Simulation summary

| formula | symmetry | case | theory | result | expt. |
|---|---|---|---|---|---|
| SrCa3Lu8O16 | Pmc21 | - | an estimate of Ce³⁺'s light (r2SCAN+U ΔSCF and a learned potential's force constants, scaled to measurement) | predicted energy of the 5d–4f luminescence of Ce³⁺ 2.44 eV | - |
| Co2TaGe | I4/mmm | - | r2SCAN | max. atomic moment 1.15 Bohr magnetons; μ0M 0.00 T; abs(P(EF)) 0.00 %; energy advantage of parallel spin alignment over the best alternative arrangement -8 meV per magnetic atom | - |
| WCrSn | P4/nmm | - | r2SCAN | total magnetic moment per atom 0.00 μB/atom | - |
| HgIn2GeN4 | I-42m | - | r2SCAN+rVV10 | V/N 14.4 A^3/atom | - |
| cubic BaFeO3 | Pm-3m | - | r2SCAN | theoretical energy band gap 0.00 eV | - |
| GdNbO4 | C2/c | - | r2SCAN | theoretical energy band gap 4.14 eV | band gap 4.93 eV (monoclinic fergusonite, powder, UV-vis diffuse reflectance) |
| Sc2NI | P63/mmc | - | r2SCAN | density 5.37 g/cm3; decomposition energy ΔEd (compound minus competing phases) 261 meV per atom; E_coh 4.86 eV atom⁻¹; density of states at the Fermi energy 0.32 per eV per atom | - |
| L12 Fe3Ga | - | - | r2SCAN | B0 173 GPa | - |
| Bi2GeMoO8 | P21/m | - | r2SCAN | V/N 15.8 A^3/atom | - |
| AgBe6Au11O24 | C2/m | - | DD-r2SCANH with spin-orbit coupling | theoretical energy band gap 2.42 eV | - |
| SrLa12Sn2TcO24 | P-1 | - | r2SCAN | V/N 17.2 A^3/atom | - |
| Tc2NiRu | Cmcm | - | r2SCAN | V/N 13.0 A^3/atom | - |
| HfGe7O16 | Fmmm | - | r2SCAN | total magnetic moment per atom 0.00 μB/atom | - |
| ordered Cu3Sb0.5As0.5 | I213 | - | r2SCAN | total magnetic moment per atom 0.00 μB/atom | - |
| TiV2B4 | Immm | - | PBEsol | total magnetic moment per atom 0.00 μB/atom | - |
| Co3Ni | P63/mmc | - | r2SCAN | max. atomic moment 1.94 Bohr magnetons; μ0M 1.67 T; abs(P(EF)) 48 %; energy advantage of parallel spin alignment over the best alternative arrangement 122 meV per magnetic atom | - |
| ilmenite-type MgGeO3 | - | - | DD-r2SCANH with spin-orbit coupling | theoretical energy band gap 7.68 eV | MgGeO3 (Pbca): optical gap 5.68 eV (polycrystal, 295 K, diffuse reflectance) |
| RhSe2 | Pnma | (001)-oriented surface | r2SCAN | work function 5.26 eV | - |
| Rh2Ge3Te3 | Cc | - | r2SCAN+rVV10 | density 7.62 g/cm3; decomposition energy ΔEd (compound minus competing phases) 120 meV per atom; E_coh 4.22 eV atom⁻¹; density of states at the Fermi energy 0.16 per eV per atom | - |
| Sc11Hg4B20 | P-3m1 | - | r2SCAN | density 6.02 g/cm3; decomposition energy ΔEd (compound minus competing phases) 17 meV per atom; E_coh 5.65 eV atom⁻¹; density of states at the Fermi energy 0.32 per eV per atom | - |
| NaGdAg8Cd2Sn4Se8S8 | C2 | - | r2SCAN+rVV10 | density 5.37 g/cm3; decomposition energy ΔEd (compound minus competing phases) 65 meV per atom; E_coh 3.43 eV atom⁻¹ | - |
| Ti2PSe2 | R-3m | - | r2SCAN | total magnetic moment per atom 0.00 μB/atom | - |
| CaSiO3 | C2/c | nitrogen substitutional on oxygen (N_O) | r2SCAN, against HSE06's band edges | donor level below the CBM 5.49 eV; acceptor transition level relative to the valence band maximum 2.08 eV; deepest-level depth for N 2.08 eV | - |
| ordered HfGa0.5Al0.5 | I41md | (112)-oriented surface | r2SCAN | specific surface energy 1.81 J/m^2 | - |
| NiRhAl2 | Fm-3m | (110)-oriented surface, sites: 1 | RPA, on RPBE's structures | E_ads(H) from the RPA -0.32 eV | - |
| ZnMnO2 | I-42d | - | HSE06 | theoretical energy band gap 2.09 eV | - |
| Sr2AlSi | R3m | - | r2SCAN+rVV10 | max. atomic moment 0.07 Bohr magnetons; μ0M 0.06 T; abs(P(EF)) 12 % | - |
| K15BaO(CN2)7(OH) | Cm | - | derived from HSE06, and from the study of self-trapping (r2SCAN+rVV10, with the carrier's self-interaction removed), with any spin-orbit correction | theoretical bandgap with any SOC correction, minus the depth of the hole polaron level 3.07 eV | - |
| SrY3GaS3 | Pm-3m | - | r2SCAN | total magnetic moment per atom 0.00 μB/atom | - |
| La2ScAlO6 | P21/c | (100)-oriented surface | r2SCAN | specific surface energy 1.41 J/m^2 | - |
| LiGaO2 | P-3m1 | - | r2SCAN+rVV10 | total magnetic moment per atom 0.00 μB/atom | - |
| Cs3Ta2As4O12Cl | P-3 | - | r2SCAN | total magnetic moment per atom 0.00 μB/atom | - |